DFT results

Compound	Space group	Functional	Remark	Formation energy [eV per atom]	experiment
Al3AsSb2	P3m1	DFT (PBEsol)	-	-0.18	-
LaRh3B2	P6/mmm	PET-MAD-S 1.6 (machine-learned potential)	-	-0.74	-
Ti2VCN2	P3m1	PET-OMat-S (machine-learned potential)	-	-1.30	-
antifluorite magnesium stannide	Fm-3m	r2SCAN+D3(BJ)-ATM	-	-0.26	formation enthalpy = -18.3 kcal/mol (298 K)
LaY3S4	Pm-3m	DFT (PBEsol)	-	-2.13	-
ordered Sc0.5In0.5N	P4/nmm	MACE-MPA-0 (machine-learned potential)	-	-0.81	-
NbRu2Al	Fm-3m	PET-OMAD-S (machine-learned potential)	-	-0.64	-
LaCuSi	P63/mmc	DFT (PBEsol)	-	-0.62	-
Hg2ZnSe3	P3m1	r2SCAN+D3(BJ)	doubtful: it includes the strain energy of another functional's geometry	-0.42	-
lanthanum chloride	Fm-3m	DFT (LDA)	-	-2.43	LaCl3 (hexagonal, P63/m): formation enthalpy = -1071 kJ/mol, or -2.775 eV/atom
La3Zn2Ag	P-3m1	DFT (PBEsol)	-	-0.25	-
RuCu2Al	P-3m1	PET-MAD-S 1.6 (machine-learned potential)	-	0.10	-
HfNb3C4	Pm-3m	DFT (PBEsol)	-	-0.73	-
SnZn2O3	I4/mmm	DFT (PBEsol)	-	-1.02	-
YPd2Si2	I4/mmm	MACE-MPA-0 (machine-learned potential)	-	-0.96	-
wurtzite magnesium selenide	-	DFT (PBEsol)	-	-1.22	MgSe (rocksalt, Fm-3m): formation enthalpy = -272.3 kJ/mol, or -1.411 eV/atom (298 K)
AuGaO2	R-3m	DFT (PBEsol)	-	-1.25	-
Hf2ZrC3	I4/mmm	DFT (LDA)	-	-0.99	-
ordered LaSb0.25P0.75	Pm-3m	DFT (PBEsol)	-	-1.41	-
LaPb3	Pm-3m	DFT (PBE)	-	-0.46	formation enthalpy = -229 kJ/mol (give or take 0.022, at 300 K, by direct isoperibol calorimetry)
tetragonal thallium indium diselenide	I4/mcm	PET-MAD-S 1.6 (machine-learned potential)	-	-0.68	-
Ti2VB6	R-3m	PET-OMAD-S (machine-learned potential)	-	-1.02	-
ordered Sn0.25Si0.75	P-4m2	PET-OMat-S (machine-learned potential)	-	0.13	-
Ru2CuAl	Fm-3m	DFT (r2SCAN)	-	-0.10	-